compound; symmetry; system; method; remark; result; lab value
Rb4HCl3 (110) surface; P4/mmm, no. 123; 9.7 Å thick; PBE0@PBE; -; electron affinity 0.51 eV; -
2H-SnS2; -; sheet, 2L; PBEsol+D3(BJ); -; theoretical smallest direct gap 1.660 eV; bulk SnS2 (CdI2 type (C6), P-3m1): smallest direct gap 2.88 eV (direct transition, optical absorption)
W2CoNi; Pmmm, no. 47; -; PBEsol; -; density of states within about 0.4 eV of the Fermi level 0.779 states/eV per atom; -
Pb3S2Se; C2/m, no. 12; -; PBE; -; volume 28.0 Å³ per atom; -
Mn3Pt; P63/mmc; (0001) surface, 4.0 Å film; PBEsol; doubtful; theoretical band gap 0.00 eV; bulk Mn3Pt (cubic L1_2, Pm-3m): band gap 0 eV (metallic, no gap)
TaWMoN3; R3, no. 146; V_{Mo}[0], 24 atoms per supercell; PBEsol; -; density of states within about 0.4 eV of the Fermi level 0.269 states/eV per atom; -
WTi4C5; R-3m, no. 166; Nb_{Ti} (site 2 of 2), x_Nb = 25%; PBE; -; "lattice constant a 3.088 Å; lattice constant c 37.93 Å; mean distance from the doped site to its 6 nearest neighbours 2.216 Å; change in volume per atom 2.109 %"; -
CdZnTe2 (11-20) surface; P3m1, no. 156; 6.8 Å thick; PBE; -; surface energy 0.17 J/m²; -
Y2Ga2AlN5; Cm, no. 8; -; PBE; doubtful: it includes the strain energy of another functional's geometry; formation energy -0.97 eV per atom; -
Li2Au5; C2/m, no. 12; -; PET-OMAD-S (machine-learned potential); -; formation energy -0.26 eV per atom; -
sulvanite-type Cu3TaS4; -; As_{S}, x_As = 25%; r2SCAN; -; "lattice constant a 5.523 Å; mean distance from the doped site to its 4 nearest neighbours 2.448 Å; change in volume per atom 1.504 %"; -
Ta2Mo2CN3; P3m1, no. 156; V_{Mo}[0] (site 2 of 2), supercell size: 32 atoms, reference: pure elements; SCAN; doubtful: it includes the strain energy of another functional's geometry; formation energy 0.49 eV; -
CdZn4Se5 (100) surface; I-4m2, no. 119; 8.0 Å thick; LDA; -; theoretical band gap 1.61 eV; Cd0.2Zn0.8Se (alloy, zincblende, F-43m): band gap 2.37 eV (film, 300 K, spectroscopic ellipsometry)
ScInN2; P3m1, no. 156; -; B3LYP+D3(BJ)-ATM; -; theoretical smallest direct gap 2.851 eV; -
CdIn2SeS3; P1; -; PBEsol; -; electron effective mass 0.15 electron masses; -
fluorite-type CoSi2 (111) surface; -; 12.3 Å thick; PBE; -; work function 5.04 eV; CoSi2 (Fm-3m): work function 4.77 eV (photoemission in ultrahigh vacuum)